Simulation summary

Calculations on MgRh2Ga [Fm-3m] with LDA yield a volume of 13 Å³ per atom.
Calculations on Cd5MgS4Te2 [P3m1] with PET-OMat-S (machine-learned potential) yield a volume of 29 Å³ per atom.
With PBEsol+U, we obtain for MoS3 [Imma] a volume of 19 Å³ per atom.
With HSE, we obtain for AgIn2Ga3S4Se4 [P2] a volume of 25 Å³ per atom.
With SOGGA, we obtain for B1 chromium monocarbide (-0.8% (110) biaxial strain) a volume of 8 Å³ per atom.
With LAK, we obtain for MgSc2Ga [P4/mmm] a volume of 21 Å³ per atom.
Calculations on TiAg [Pmma] with r²SCAN yield a volume of 17 Å³ per atom. As measured, TiAg (P4/mmm) has a volume of 17.17 Å³/atom (diffraction).
With PET-OMat-S (machine-learned potential), we obtain for Fe3GaSi2 [P6/mmm] (+1.6% (0001) biaxial strain) a volume of 14 Å³ per atom.
Calculations on ordered Ga0.75Al0.25P [Amm2] with SOGGA11 yield a volume of 20 Å³ per atom.
With GGA-PBEsol, we obtain for ditantalum silicide (Ta2Si) [I4/mcm] (uniaxially strained by +2.4% along [100]) a volume of 16 Å³ per atom.
Calculations on ZnSe [P42/mnm] with Stillinger-Weber (force field) yield a volume of 25 Å³ per atom. Measurements on ZnSe (F-43m) find a volume of 22.76 Å³/atom (diffraction).
With WC, we obtain for Cu3Ag [P-6m2] a volume of 13 Å³ per atom.
Calculations on Sc3Se2S [Cmcm] with r2SCAN-L yield a volume of 20 Å³ per atom.
With PET-MAD-S 1.6 (machine-learned potential), we obtain for CsK3H3Br [Pmmm] a volume of 29 Å³ per atom.
With BLYP, we obtain for ordered CaS0.5Se0.5 [R3m] a volume of 26 Å³ per atom.
Calculations on In3AuBi4 [I-42m] with vdW-DF yield a volume of 41 Å³ per atom.
Calculations on beta-selenious anhydride (+0.8% (001) biaxial strain) with r2SCAN+D3(BJ) yield a volume of 14 Å³ per atom. When unstrained SeO2 (P42/mbc) is measured, the volume is 14.75 Å³/atom (286 K, diffraction).
With HSE, we obtain for CaPdAg4 [F-43m] (-1% (111) biaxial strain) a volume of 19 Å³ per atom.
Calculations on Pt2Pd2Cd [Immm] with HSE yield a volume of 16 Å³ per atom.
Calculations on Zr2GaP [R-3m] with HSE yield a volume of 19 Å³ per atom.
Calculations on TiW5 [P-3m1] with SevenNet-l3i5 (machine-learned potential) yield a volume of 16 Å³ per atom.
Calculations on β-gallium monosulfide [P63/mmc] with rVV10 yield a volume of 22 Å³ per atom. Experiment gives GaS (P63/mmc) a volume of 21.57 Å³/atom (diffraction).
Calculations on Sr2PdCuN [P4/mmm] with MS-B86bl yield a volume of 21 Å³ per atom.
Calculations on MoFeCoPb [F-43m] with r2SCAN+rVV10 yield a volume of 15 Å³ per atom.